At the PBEsol level, Ta in Im$\bar{3}$m, no. 229 shows a compression modulus of 212 GPa. Measurements on it find a bulk modulus of 200 GPa.
At the r2SCAN+D4 level, MgB2H8 in P42nm (-0.5% biaxial strain in the (100) plane) shows an atomic volume of 8 Å3/atom.
At the LDA level, a nanosheet of ordered Hf$_{0.8}$Zr$_{0.2}$Se$_{2}$ (+4.8% equibiaxial in-plane strain) shows an EA of 5.2 eV.
At the GLLB-SC level, zinc-blende CdTe in F-43m (-2.4% uniaxial strain along [110]) shows an electron band mass of 0.08 m0. Experimentally, unstrained CdTe (F-43m) has an electron mass of 0.11 m_e (density-of-states).
At the MACE-MPA-0 (machine-learned potential) level, TiHfSr$_{2}$O$_{6}$ in Pmm2, no. 25 shows a ΔE$_{f}$ of -3.4 eV atom⁻¹.
At the PBEsol level, Cu$_{3}$LaBa$_{2}$O$_{7}$ in Pmmm, no. 47 (at 5 GPa) shows an electronic density of states near the Fermi level (within about 0.4 eV) of 0.335 states/eV per atom.
According to r²SCAN, vesignieite (BaH$_{2}$Cu$_{3}$V$_{2}$O$_{10}$) in C2/m, no. 12 (+2% equibiaxial strain in (010)) has a computed VBM–CBM gap of 0.0 eV.
At the optB86b-vdW level, GaInSeTe in P4mm, no. 99 (remark: doubtful: it includes the strain energy of another functional's geometry) shows a ΔE$_{f}$ of -0.1 eV atom⁻¹.
At the LDA level, CdSnS$_{2}$ in P4mm, no. 99 (at 1 GPa) shows an average v$_{F}$ of 4.614 10⁵ m/s.
At the PBE+D3 level, K$_{2}$Sb$_{2}$Al$_{2}$O$_{7}$ in P$\bar{3}$m1, no. 164 (+3.6% shear deformation between [1$\bar{1}$00] and [0001]) shows a strain-induced change in total energy of 0.753 meV/atom and a shear stress of 0.384 GPa.
At the PET-OMAD-S (machine-learned potential) level, ZnHg$_{3}$CdMgTe$_{6}$ in P1, no. 1 (+2.4% [010] uniaxial strain) shows an atomic volume of 33 Å3/atom.
At the PET-OMAD-S+D3(BJ) (machine-learned potential) level, Bi2SSeTe in R3m shows an atomic volume of 27 Å3/atom.
According to HSE06@PBE, Zn$_{3}$S$_{2}$Se in P3m1, no. 156 (+4.5% equibiaxial strain in (0001)) has a computed smallest direct gap of 2.352 eV.
According to AM05, CsLaTi2Se6 in P-6m2 (remark: doubtful: it includes the strain energy of another functional's geometry) has a ΔE$_{f}$ of -1.2 eV atom⁻¹.
According to PBE+U, Cr$_{2}$V$_{4}$O$_{9}$F$_{3}$ in Amm2, no. 38 has a largest on-site spin moment of 2.980 Bohr magnetons.
At the r²SCAN level, HfTiVN3 in P3m1 (at 16 GPa) shows an atomic volume of 9 Å3/atom.
According to revPBE, MnTlCs$_{2}$H$_{6}$ in Fm$\bar{3}$m, no. 225 (remark: doubtful: it includes the strain energy of another functional's geometry) has a ΔE$_{f}$ of 0.1 eV atom⁻¹.
At the PBE level, LuScO3 in Pnma shows a computed VBM–CBM gap of 4.6 eV.
According to PBEsol, ordered Si$_{0.5}$Ge$_{0.5}$O$_{2}$ in I4$_{1}$md, no. 109 (+2% [001] uniaxial strain) has a computed smallest direct gap of 2.797 eV.
According to PBEsol, 14H-SiC (+1.6% equibiaxial strain in (0001)) has a length of lattice vector a of 3.134 Å, a c of 35.19 Å, a density of 3.115 g/cm^3, an average nearest-neighbor distance of 1.896 Å, a shortest Si–neighbor distance in the first coordination shell of 1.894 Å and a largest Si–ligand distance in the first coordination shell of 1.913 Å. Experiment gives unstrained SiC (P3m1) a = 3.08, c = 35.277 Å (diffraction). Experiment gives unstrained SiC (hexagonal, P63mc) a density of 3211 kg/m³ (298 K).
According to PBEsol, ordered Ta$_{0.5}$Nb$_{0.5}$ in Cmmm, no. 65 has an electronic density of states near the Fermi level (within about 0.2 eV) of 1.380 states/eV per atom and an average v$_{F}$ of 5.454 10⁵ m/s.
According to PBEsol, Al$_{2}$Ta in P6$_{2}$22, no. 180 (remark: without LO-TO splitting) has a highest optical phonon frequency at Γ of 349 1/cm.
According to rev-vdW-DF2, PdPtSTe in R3m, no. 160 (at the lattice parameters of PtNiSTe) has an electronic density of states near the Fermi level (within about 0.2 eV) of 0.592 states/eV per atom and an average v$_{F}$ of 5.468 10⁵ m/s.
At the PET-OMat-S (machine-learned potential) level, ordered Cd$_{0.6}$Zn$_{0.4}$S in R3m, no. 160 shows an atomic volume of 24 Å3/atom.